DFT results

Crystal, Space group, System, Theory, Remark, Result, experiment
Zn₅MgO₆, "C2, No. 5", -, rigid-ion Morse (force field), -, bulk modulus 146 GPa, -
rutile germanium oxide, "P4₂/mnm, No. 136", "neutral germanium-site vacancy, cell size N_atoms = 24", LDA, "doubtful: the moment doesn't fit the electron count, so bands are partly filled on this k-mesh", cell spin magnetic moment 3.639 μ_B; highest spin magnetic moment among all atomic sites 0.475 μ_B, -
Ni₆BSi₂, "P6̄2m, No. 189", -, MACE-MPA-0 (machine-learned potential), -, atomic volume 10.3 Å3/atom, volume 10.38 Å³/atom (diffraction)
VTaC, "P3m1, No. 156", "neutral tantalum antisite on the vanadium site, vs. pure elements, 27 atoms/cell", MACE-MPA-0 (machine-learned potential), -, ΔE_f -0.08 eV, -